Within rev-vdW-DF2, V5P3 in P6_3/mcm is found to have a volume per atom of 12.4 Å³ per atom.

Experiment gives TiH2 (I4/mmm) a volume of 7.25 Å³/atom (diffraction). tetragonal TiH2 was studied in rev-vdW-DF2, where its volume per atom equals 7.1 Å³ per atom.